Calculated properties

monoclinic RbNiC₂O₆ (C2/c); r2SCAN+U; maximum integrated spin magnetization within an atomic sphere: 1.66 Bohr magnetons
NaNiPuSe3 (Cmcm); DFT-r2SCAN; maximum integrated spin magnetization within an atomic sphere: 4.48 Bohr magnetons; energy of the lowest competing magnetic order relative to the lowest altermagnetic order: -53 meV per magnetic atom
monoclinic PtO₄ (C2/m); r2SCAN+rVV10; maximum integrated spin magnetization within an atomic sphere: 0.56 Bohr magnetons
CuSbBO5 (C2/c); r2SCAN+U; maximum integrated spin magnetization within an atomic sphere: 0.69 Bohr magnetons
monoclinic PuCu₂K₂Te₄ (C2/m); r2SCAN+rVV10; maximum integrated spin magnetization within an atomic sphere: 4.73 Bohr magnetons
SrYFe2O6 (Pmn21); r2SCAN+U; maximum integrated spin magnetization within an atomic sphere: 3.71 Bohr magnetons; energy of the lowest competing magnetic order relative to the lowest altermagnetic order: -27 meV per magnetic atom
cubic SnZnTi₆ (Pm3̄); DFT-r2SCAN; maximum integrated spin magnetization within an atomic sphere: 0.55 Bohr magnetons
monoclinic GaTi₈Sb₂ (C2/m); DFT-r2SCAN; maximum integrated spin magnetization within an atomic sphere: 0.86 Bohr magnetons
FeAl (Imma); DFT-r2SCAN; maximum integrated spin magnetization within an atomic sphere: 2.38 Bohr magnetons [experiment: FeAl (Pm-3m): ordered moment = 0 μB (for Fe)]
Cu2CdB2O6 (P21/c); r2SCAN+U; maximum integrated spin magnetization within an atomic sphere: 0.71 Bohr magnetons; energy of the lowest competing magnetic order relative to the lowest altermagnetic order: -2.9 meV per magnetic atom
tetragonal Ru₂YbGe₂ (I4/mmm); DFT-r2SCAN; maximum integrated spin magnetization within an atomic sphere: 0.31 Bohr magnetons [experiment: ordered moment = 2.9 μB (for Yb, give or take 0.3, the maximum of a sine-wave modulation, at 1.9 K, by neutron diffraction, on a polycrystal)]
rhombohedral Gd₄Ca₃O₉ (R3); DFT-r2SCAN; maximum integrated spin magnetization within an atomic sphere: 6.83 Bohr magnetons
hexagonal CoCa₆N₅ (P6₃/mcm); DFT-r2SCAN; maximum integrated spin magnetization within an atomic sphere: 2.31 Bohr magnetons
monoclinic Sn₇Fe₂Ca₆ (C2/m); DFT-r2SCAN; maximum integrated spin magnetization within an atomic sphere: 2.88 Bohr magnetons
monoclinic Au₄Pd₃Mn₂ (C2/m); DFT-r2SCAN; maximum integrated spin magnetization within an atomic sphere: 4.26 Bohr magnetons
CuMg3O4 (Pm-3m); DFT-r2SCAN; maximum integrated spin magnetization within an atomic sphere: 0.39 Bohr magnetons
beta2-UNa₂F₆; r2SCAN+U; maximum integrated spin magnetization within an atomic sphere: 1.68 Bohr magnetons
Rb3MnBr5 (I4/mcm); r2SCAN+U+rVV10; maximum integrated spin magnetization within an atomic sphere: 4.39 Bohr magnetons
orthorhombic FeAt₂ (Ibam); r2SCAN+rVV10; maximum integrated spin magnetization within an atomic sphere: 3.41 Bohr magnetons
La2FeIr4Ge3 (P-4m2); DFT-r2SCAN; maximum integrated spin magnetization within an atomic sphere: 3.04 Bohr magnetons
hexagonal CoFrBr₃ (P6₃/mmc); r2SCAN+U+rVV10; maximum integrated spin magnetization within an atomic sphere: 2.67 Bohr magnetons; energy of the lowest competing magnetic order relative to the lowest altermagnetic order: -0.4 meV per magnetic atom
monoclinic HfNpCa₂N₄ (P2/m); DFT-r2SCAN; maximum integrated spin magnetization within an atomic sphere: 2.57 Bohr magnetons
Ag2PdF8 (C2/m); DFT-r2SCAN; maximum integrated spin magnetization within an atomic sphere: 0.50 Bohr magnetons
monoclinic CoY₂Ca (C2/m); DFT-r2SCAN; maximum integrated spin magnetization within an atomic sphere: 1.29 Bohr magnetons
Li2Mn3TeO8 (C2/c); r2SCAN+U; maximum integrated spin magnetization within an atomic sphere: 4.14 Bohr magnetons; average spin splitting in the highest 1 eV of occupied states: 0.079 eV; mean spin splitting ⟨ΔEs⟩ of the empty bands (lowest 1 eV): 0.088 eV; energy of the lowest competing magnetic order relative to the lowest altermagnetic order: 1.2 meV per magnetic atom
tetragonal ZnCo₂Fe (P4/mmm); DFT-r2SCAN; maximum integrated spin magnetization within an atomic sphere: 2.98 Bohr magnetons
CrTeS (F-43m); DFT-r2SCAN; maximum integrated spin magnetization within an atomic sphere: 2.46 Bohr magnetons; energy of the lowest competing magnetic order relative to the lowest altermagnetic order: -42 meV per magnetic atom
monoclinic Au₃Pd₄Mn₂ (C2/m); DFT-r2SCAN; maximum integrated spin magnetization within an atomic sphere: 4.24 Bohr magnetons
cubic NpLuBa₂O₆ (Fm3̄m); r2SCAN+U; maximum integrated spin magnetization within an atomic sphere: 1.83 Bohr magnetons
tetragonal NpCs₂Se₂Br₂ (I4/mmm); r2SCAN+rVV10; maximum integrated spin magnetization within an atomic sphere: 3.03 Bohr magnetons
Sr2ZnIrO6 (P-1); DFT-r2SCAN; maximum integrated spin magnetization within an atomic sphere: 1.14 Bohr magnetons
trigonal LiRbSbCl₆ (P312); r2SCAN+rVV10; maximum integrated spin magnetization within an atomic sphere: 0.19 Bohr magnetons